Simulation summary

titanium nitride, in the unit cell of HfN by LDA -> c44 140.6 GPa, Poisson's ratio (Voigt–Reuss–Hill average) 0.142, vL (polycrystal) 7.617 km s⁻¹, transverse wave speed cT in a polycrystalline solid 4.920 km s⁻¹, θD from the mean sound velocity 720.1 K [experiment: unstrained TiN (B1, Fm-3m): Debye temperature = 636 K (calorimetric, computed per mole of metal atoms only, low-temperature specific heat); unstrained TiN (Fm-3m): Poisson's ratio = 0.25, longitudinal speed of sound = 9.4 km/s (Brillouin scattering), transverse speed of sound = 5.72 km/s (Brillouin scattering); unstrained TiN (cubic, Fm-3m): C44 = 163 GPa]
ordered Cd₀.₅Hg₀.₅Se (R3m, #160) by TPSS -> calculated bandgap energy 0.00 eV
O₆Si₂Sn (C2, #5), +3% uniaxial strain parallel to [100] by PET-MAD-S 1.6 (machine-learned potential) -> average volume per atom 14.4 Å³ per atom
ordered In₀.₅Sc₀.₅N (P4/mmm, #123) by GGA-PBE -> average volume per atom 12.4 Å³ per atom
Cd₃Ga₂O₈Si (Cm, #8) by SevenNet-0 (machine-learned potential) -> lowest ω_opt(Γ) (< 0 if imaginary) -289.4 cm⁻¹
octalithium plumbate (R-3, #148), -0.8% uniaxial strain parallel to [0001] by r²SCAN (remark: doubtful) -> hole eff. mass (directional harmonic avg.) 1.599 mₑ
tetragonal tungsten trioxide (P4/nmm, #129) by GGA-PBE -> polycrystalline shear modulus in the Voigt-Reuss-Hill approximation 94.68 GPa, Young's modulus (Voigt–Reuss–Hill average) 238.3 GPa, energy difference ΔE with respect to the P6/mmm phase -33.35 meV per atom, Poisson's ratio (Voigt–Reuss–Hill average) 0.258, vL (polycrystal) 6.557 km s⁻¹
Re (P63/mmc), +1% uniaxial strain along [0001] by PET-MAD-S 1.6 (machine-learned potential) -> lowest ω_opt(Γ) (< 0 if imaginary) 79.31 cm⁻¹
hexagonal zinc telluride (P6₃mc, #186) by GW (G0W0@PBE) -> calculated bandgap energy 2.27 eV [experiment: ZnTe (P63mc): band gap = 2.3 eV (nanostructure, micro-photoluminescence of single nanowires at room temperature)]
In₂SSb₂SeTe₄ (Imm2, #44) by GGA-PBE (remark: doubtful: it includes the strain energy of another functional's geometry) -> formation energy per atom -0.11 eV per atom
VCrBr6, sheet by HSE (remark: doubtful: the run may have ended in a false, metastable or unconverged electronic or spin state) -> calculated bandgap energy 0.00 eV
C₂SiV (P3m1, #156) by GGA-PBEsol (remark: doubtful) -> electronic density of states near the Fermi level (within about 0.2 eV) 0.235 states/eV per atom
Cl₆Cs₂GaLi (Fm-3m, #225) by AM05 -> me* 0.49 mₑ
Na5AuO2S (P4/mmm) by GLLB-SC -> me* 0.62 mₑ
ordered MnSe₀.₂₅Te₀.₇₅ (P4mm, #99) by SevenNet-l3i5 (machine-learned potential) (remark: not the ground state; doubtful: it includes the strain energy of another functional's geometry) -> formation energy per atom -0.14 eV per atom
Al₂Ge₃N₈Zn₃ (Cmm2, #35), under biaxial strain of +0.75% in the (001) plane by LDA -> electronic density of states near the Fermi level (within about 0.4 eV) 0.024 states/eV per atom
FeNi₆Pt (Pmm2, #25), under biaxial strain of -0.5% in the (001) plane by GGA-PBE -> average volume per atom 11.6 Å³ per atom
Pt4Pd (R-3m) by EAM (force field) -> lowest ω_opt(Γ) (< 0 if imaginary) 43.09 cm⁻¹
WCrTe4 (P-6m2), +2.4% biaxial strain in the (0001) plane by optB88-vdW -> electronic density of states near the Fermi level (within about 0.2 eV) 0.362 states/eV per atom, spin polarization around the Fermi energy 79.56 %, highest spin moment of any atom 2.680 μB
cubic potassium hexabromoselenate (Fm-3m, #225) by vdW-DF-cx -> calculated minimum direct energy gap 1.550 eV
Ag (Fm-3m), -2% uniaxial strain along [001] by GGA-PBEsol -> calculated bandgap energy 0.00 eV [experiment: unstrained Ag (Fm-3m): band gap = 0 eV (a metal, no gap)]
BBiInN (Cm, #8) by rev-vdW-DF2 (remark: doubtful: it includes the strain energy of another functional's geometry) -> formation energy per atom 0.37 eV per atom
Ge₂Si₂TiZr (F222, #22) by PET-OMat-S (machine-learned potential) -> average volume per atom 16.4 Å³ per atom
InIr₄LiO₈ (F-43m, #216), under biaxial strain of +1% in the (001) plane by GGA-PBE -> average volume per atom 12.7 Å³ per atom
LaNdO3 (P3m1) by LDA -> lattice constant a 3.805 Å, length of lattice vector c 5.924 Å, volumetric mass density 7.404 g/cc, mean nearest-neighbour (NN) spacing 2.346 Å, minimum distance from O to its nearest neighbors 2.265 Å, d_max from O to its first coordination shell 3.062 Å
WMo2Pt6 (C2/m), -2.4% uniaxial strain along [001], other dimensions held by GGA-PBEsol -> mean nearest-neighbour (NN) spacing 2.684 Å, minimum distance from Pt to its nearest neighbors 2.673 Å, d_max from Pt to its first coordination shell 2.791 Å
AgCu₂Ni (F-43m, #216) by SevenNet-0 (machine-learned potential) -> average volume per atom 13.1 Å³ per atom
thortveitite (scandium disilicate) (C2/m, #12) by AM05 -> average volume per atom 11.5 Å³ per atom [experiment: volume = 11.47 Å³/atom (diffraction)]
CdCuO2 (P4/mmm) by rev-vdW-DF2 (remark: without LO-TO splitting) -> maximum zone-center phonon frequency (no LO-TO splitting) 581 cm⁻¹
NaSb (P4/mmm, #123), under biaxial strain of +1% in the (001) plane by PET-OMat-S (machine-learned potential) -> lowest ω_opt(Γ) (< 0 if imaginary) 105.1 cm⁻¹
γ-gallium selenide by PBE+D3(BJ) -> average volume per atom 24.4 Å³ per atom [experiment: GaSe (P63/mmc): volume = 24.13 Å³/atom (diffraction)]
Si₂TiV (Cmmm, #65), 4 GPa by RPBE (remark: doubtful) -> Fermi velocity averaged over the Fermi surface 3.328 10⁵ m/s